When K2NiF4-type Ca2GeO4 in I4/mmm (-0.75% biaxial strain in the (001) plane) is calculated with PET-OMat-S (machine-learned potential), the volume is 12.0 Å3/atom. Experimentally, unstrained Ca2GeO4 (Pnma) has a volume of 14.46 Å³/atom (295 K, diffraction).